First-principles data

According to r2SCAN, Rb2TaCl6 in Fm-3m, No. 225 has a volume per atom of 28.3 Å³ per atom.
According to LDA, Hf5C3Al2 in C2/m, No. 12 (P = 3 GPa) has a volume per atom of 14.9 Å³ per atom.
At the PBEsol level, NaMgP in P63mc shows a volume per atom of 24.5 Å³ per atom.
According to PBE+U, NaMnVO5 in Pmn2_1, No. 31 has a volume per atom of 13.1 Å³ per atom.
At the LDA level, B2AsSb in P-4m2, No. 115 ((001)-plane biaxial strain: -1%) shows a volume per atom of 15.2 Å³ per atom.
According to PBEsol, DyPtBi in F-43m, No. 216 has a volume per atom of 24.7 Å³ per atom.
According to revPBE+D3(BJ), rock-salt InN in Fm-3m has a volume per atom of 12.6 Å³ per atom. Experimentally, InN (P63mc) has a volume of 15.39 Å³/atom (diffraction).
At the PBEsol level, WTiO4 in Imm2 (+2.4% biaxial strain in the (001) plane) shows a volume per atom of 16.0 Å³ per atom.
According to PBE+D3(BJ), Mo3VS8 in Pmm2, No. 25 ((010)-plane biaxial strain: +0.5%) has a volume per atom of 17.1 Å³ per atom.
At the PBE level, NaLiTaNbO6 in R3, No. 146 shows a volume per atom of 11.7 Å³ per atom.
At the r2SCAN level, Ge2BiSc3Te8 in Pm, No. 6 shows a volume per atom of 34.0 Å³ per atom.
According to SevenNet-0 (machine-learned potential), Rb2Pt3S4 in Fmmm, No. 69 has a volume per atom of 27.0 Å³ per atom. In experiments on it, the volume is 25.59 Å³/atom (diffraction).
According to MACE-MPA-0 (machine-learned potential), cubic Sr2NiWO6 in Fm-3m, No. 225 has a volume per atom of 12.8 Å³ per atom. In the lab, Sr2NiWO6 (I4/m) shows a volume of 12.22 Å³/atom (diffraction).
According to MACE-MPA-0 (machine-learned potential), Al4HfZrC5 in R3m has a volume per atom of 12.1 Å³ per atom.
According to PET-OMAD-S (machine-learned potential), Pb3C2Ge in Cmc2_1, No. 36 has a volume per atom of 21.9 Å³ per atom.
At the rev-vdW-DF2 level, Y6InGaC2 in Fm-3m, No. 225 shows a volume per atom of 23.2 Å³ per atom.
At the PBE+U level, Ag8CrO6 in P6_3cm, No. 185 shows a volume per atom of 15.5 Å³ per atom.
According to PBEsol, ordered PbS0.5Se0.5 in R-3m, No. 166 ((0001)-plane biaxial strain: +0.5%) has a volume per atom of 27.1 Å³ per atom.
At the PBE level, Sr2ZrRuO6 in P4/mmm, No. 123 shows a volume per atom of 13.6 Å³ per atom.
At the GFN1-xTB (tight binding) level, ordered TiSe0.5S0.5 in Imm2, No. 44 ((100)-plane biaxial strain: +0.75%) shows a volume per atom of 16.9 Å³ per atom.
According to r2SCAN, Si8C5Ge3 in Cm, No. 8 (-2.4% [001] uniaxial strain) has a volume per atom of 13.5 Å³ per atom.
At the MEAM (force field) level, CrNi3 in R-3m, No. 166 ((0001)-plane biaxial strain: -1.2%) shows a volume per atom of 11.0 Å³ per atom.
According to LDA, BeCu3O4 in Cm, No. 8 (remark: doubtful) has a volume per atom of 9.4 Å³ per atom.
At the PET-OMat-S (machine-learned potential) level, 33R-SiC (-3% [1-100] uniaxial strain) shows a volume per atom of 10.3 Å³ per atom. Experimentally, unstrained SiC (P3m1) has a volume of 10.33 Å³/atom (diffraction).